Crystal  Symmetry  Case  Method  Result  observed
CoRu3  R-3m  -  MACE-MPA-0 (machine-learned potential)  cell volume per atom 13.3 Å^3/atom  -
hexagonal GaAs  P63/mmc, No. 194  -  GFN1-xTB (tight binding)  shear modulus (VRH average) 16.98 GPa; modulus of elasticity (Hill average) 46.88 GPa; energy difference ΔE with respect to the wurtzite phase 250.4 meV/atom; Poisson's ratio (Voigt–Reuss–Hill average) 0.380; polycrystalline longitudinal sound velocity 3.808 km s⁻¹; polycrystalline transverse sound velocity 1.673 km s⁻¹  GaAs (F-43m): shear modulus 46.6 GPa, Young's modulus 116 GPa, Poisson's ratio 0.24, longitudinal speed of sound 5.24 km/s, transverse speed of sound 3.35 km/s (300 K)
tetragonal Al2CoRu  I4/mmm, No. 139  under uniaxial strain of +2% in the [100] direction  PW91  cell volume per atom 12.9 Å^3/atom  -
monoclinic TaNO  C2/m, No. 12  under uniaxial strain of -1.6% in the [100] direction  RPBE  electron band mass 1.17 m_0  -